CoIr4 (I4/m) | r2SCAN | unit-cell parameter a: 5.991 Å | unit-cell edge length c: 3.803 Å | crystallographic density Dx: 20.14 g/cm3 | mean distance to the closest neighbouring atom: 2.656 Å | mean bond length at the Co site for 12-fold coordination: 2.677 Å
Al6TeSe5 (C2/m) | LDA | atomic volume: 20.2 Å^3/atom
cubic antiperovskite AlLa3N | MACE-MPA-0 (machine-learned potential) | atomic volume: 25.9 Å^3/atom
Ni3Pt (R-3m) | PBEsol+DMFT | largest paramagnetic-state d-shell local moment at long times: 0.329 μB | largest instantaneous d-shell magnetic moment: 1.057 μB | quasiparticle mass enhancement 1/Z: 2.010
SnTiNbTaS8 (P-1) | HSE06+D3(BJ) | atomic volume: 19.4 Å^3/atom
BaFeAsO6 (P312) | r2SCAN+rVV10 (remark: not the ground state) | hole effective mass (harmonic mean over directions): 3.058 m_e | maximum atom-resolved spin moment: 2.417 μB
CsRbAu2Te2Se4 (C2) | r2SCAN+D3(BJ)-ATM | atomic volume: 32.9 Å^3/atom
GeC (P-6m2), -3% biaxial strain in the (0001) plane | TM | atomic volume: 11.4 Å^3/atom
Mg2Sc6O (Fm-3m) | r2SCAN | bulk resistivity at room temperature: 69.8 micro-ohm cm
TiLaN2 (P4/mmm) | PBEsol | atomic volume: 14.1 Å^3/atom
L10 FePt (P4/mmm) | r2SCAN-L | atomic volume: 14.0 Å^3/atom; vs experiment: volume = 13.70 Å³/atom (diffraction)
SrO4Br2 (Ccce) | HSE06+D3 | atomic volume: 17.9 Å^3/atom
CdGe2O5 (C2/c) | PBEsol (remark: without LO-TO splitting) | highest-frequency Γ mode without LO–TO splitting: 841 cm^-1
CaHg2Zn2Te5 (R3m) | r2SCAN | crystallographic density Dx: 5.901 g/cm3 | mean distance to the closest neighbouring atom: 2.750 Å | unit-cell parameter a: 4.535 Å | unit-cell edge length c: 57.34 Å | mean bond length between the Ca site and its 4 nearest neighbours: 3.002 Å
TaNi6Sn (P4/mmm) | HSE06 | D(E) averaged from about 0.2 eV below to about 0.2 eV above EF: 0.411 states/eV per atom
Ga2Cu2ScCa (P-3m1) | HSE06 | atomic volume: 18.9 Å^3/atom